Simulation summary

## phenakite-type dilithium molybdate
r²SCAN results
lattice parameter a: 14.309 Å
c-axis length: 9.535 Å
experiment: a = 14.24 Å

## silver metaantimonate in Fd-3m
r²SCAN results
lattice parameter a: 10.271 Å
experiment: a = 10.32 Å (pyrochlore type, X-ray powder diffraction)

## FeB-type titanium monosilicide
MS2 results
lattice parameter a: 6.504 Å
unit-cell parameter b: 3.621 Å
c-axis length: 4.987 Å
experiment: a = 6.55, b = 3.64, c = 4.99 Å (published cell of synthetic TiSi, on the paper's own axes)

## La2O2Te in I4/mmm
revPBE results
lattice parameter a: 4.165 Å
c-axis length: 13.334 Å
experiment: a = 4.113, c = 13.08 Å (diffraction)

## LaIr3 in R-3m
r²SCAN results
lattice parameter a: 5.384 Å
c-axis length: 26.566 Å
experiment: a = 5.32, c = 26.34 Å (rhombohedral PuNi3 type, hexagonal setting, diffraction)

## Li2PbGeS4 in I-42m
r2SCAN+D4 results
lattice parameter a: 6.502 Å
c-axis length: 7.814 Å
experiment: a = 6.522, c = 7.76 Å

## cubic SrF2 in Fm-3m
revPBE+D3 results
lattice parameter a: 5.859 Å
experiment: a = 5.794 Å (fluorite type (C1))

## Lu5Sn3 in P63/mcm
revPBE results
lattice parameter a: 8.828 Å
c-axis length: 6.435 Å